Calculated properties

Within DFT (LDA), BaLi4Sb2 in R-3m, no. 166 is found to have an electron effective mass of 0.38 m_e.

N4TeZn3 in I-42m, no. 121 was studied in DFT-r2SCAN, where its lowest optical phonon at the zone centre (negative if imaginary) equals 144.9 cm⁻¹.

Within r2SCAN-L, F6HfLi2 in P-31m, no. 162 is found to have a volume of 10.7 Å³/atom. When it is measured, the volume is 11.06 Å³/atom (293 K, diffraction).

Within DFT (LDA), ordered Sc0.5Al0.5N in R3m, no. 160 is found to have an electron effective mass of 1.26 m_e.

Within PET-OMAD-S (machine-learned potential), Sn3Si7 in I-4m2 (at 1.5 GPa) is found to have a volume of 23.3 Å³/atom.

CuNiSn4 in P4/mmm, no. 123 was studied in AM05, where its density of states within about 0.2 eV of the Fermi level equals 0.360 states/eV per atom.

Within DFT-PBEsol, Au2SbTl in R-3m, no. 166 is found to have a formation energy of 0.02 eV/atom.

C3CrTiW in P3m1, no. 156 was studied in r2SCAN+rVV10, where its volume equals 9.8 Å³/atom.

Within DFT-HSE06, CaGeSiZn2 in I-4m2, no. 119 is found to have a density of states within about 0.2 eV of the Fermi level of 0.105 states/eV per atom.

GaPt4Sn in P4/mmm, no. 123 was studied in DFT-r2SCAN (remark: doubtful), where its density of states within about 0.2 eV of the Fermi level equals 0.337 states/eV per atom.

Within DFT-HSE06, GaIn2P3 in I-4m2, no. 119 (at 4 gigapascals) is found to have a calculated band gap of 1.96 eV.

Within PBEsol+DMFT, AlRuSc2 in Fm-3m, no. 225 is found to have a calculated band gap of 0.00 eV.